At the PET-OMat-S (machine-learned potential) level, Co2Ni2Cu (R-3m) shows a V/N of 11.0 Å³/atom.

According to PBE, MnAuP (P-62m) has a V/N of 16.5 Å³/atom.

At the PET-OMAD-S (machine-learned potential) level, Ba2SnTiO6 (Amm2, no. 38) (uniaxial [001] strain of +1%) shows a V/N of 13.6 Å³/atom.

As measured, ScAlO3 (Pnma) has a volume of 9.30 Å³/atom (diffraction). According to PBEsol, ScAlO3 (C2/m, no. 12) has a V/N of 11.2 Å³/atom.

At the SevenNet-l3i5 (machine-learned potential) level, AuCuSnBi (P3m1, no. 156) (-1% (11-20) biaxial strain) shows a V/N of 22.7 Å³/atom.

Measurements on InN (P63mc) find a volume of 15.39 Å³/atom (diffraction). At the TPSS level, rock-salt InN (Fm-3m, no. 225) shows a V/N of 12.9 Å³/atom.

According to PET-OMat-S (machine-learned potential), ZrSiGe2 (Amm2, no. 38) has a V/N of 21.0 Å³/atom.

At the PBEsol level, SrTiRu6Si4 (P6/mmm, no. 191) shows a V/N of 15.6 Å³/atom.

At the PBE+D3(BJ) level, MoWS4 (P-6m2) shows a V/N of 17.3 Å³/atom.

At the PBE level, AlGaN2 (P3m1, no. 156) shows a V/N of 11.2 Å³/atom.

At the MACE-MPA-0 (machine-learned potential) level, pyrochlore Lu2Zr2O7 shows a V/N of 13.0 Å³/atom.

In experiments on unstrained ZrGeTe (P4/nmm), the volume is 21.42 Å³/atom (diffraction). At the PET-OMat-S+D3(BJ) (machine-learned potential) level, ZrGeTe (P4/nmm, no. 129) (uniaxial [001] strain of +2.4%) shows a V/N of 21.3 Å³/atom.

According to PET-OMat-S (machine-learned potential), B6AlSb7 (Cm) has a V/N of 19.8 Å³/atom.

According to MACE-MPA-0 (machine-learned potential), AgCd2InSe4 (Cm, no. 8) has a V/N of 29.8 Å³/atom.

Experimentally, unstrained TaN (P-6m2) has a volume of 10.78 Å³/atom (diffraction). According to CHGNet 0.3.0 (machine-learned potential), WC-type TaN (-0.5% (0001) biaxial strain) has a V/N of 10.9 Å³/atom.

According to PBE+D3(BJ), ScVAs3I3 (Pm, no. 6) has a V/N of 27.7 Å³/atom.

In experiments on HfSi (Pnma), the volume is 16.97 Å³/atom (diffraction). At the r2SCAN level, FeB-type HfSi shows a V/N of 16.9 Å³/atom.

At the rev-vdW-DF2 level, In2GaN3 (Imm2, no. 44) shows a V/N of 14.6 Å³/atom.

According to CHGNet 0.3.0 (machine-learned potential), LiMg6GaO8 (P4/mmm, no. 123) (uniaxial [110] strain of +2%) has a V/N of 9.7 Å³/atom.

At the PET-MAD-S 1.6 (machine-learned potential) level, Sn2Si5C2Ge5 (R3m, no. 160) (uniaxial [0001] strain of +1%) shows a V/N of 19.9 Å³/atom.

Measurements on unstrained Cu (Fm-3m) find a volume of 11.79 Å³/atom (293 K, diffraction). At the MEAM (force field) level, hcp Cu (-1.6% (0001) biaxial strain) shows a V/N of 11.5 Å³/atom.

At the SCAN level, KNCO (R3m, no. 160) shows a V/N of 19.3 Å³/atom.

According to PBE, Cd4HgSe2Te3 (Imm2, no. 44) (+1% (100) biaxial strain) has a V/N of 34.5 Å³/atom.

At the PBEsol level, LiInO2 (P-6m2, no. 187) shows a V/N of 12.2 Å³/atom.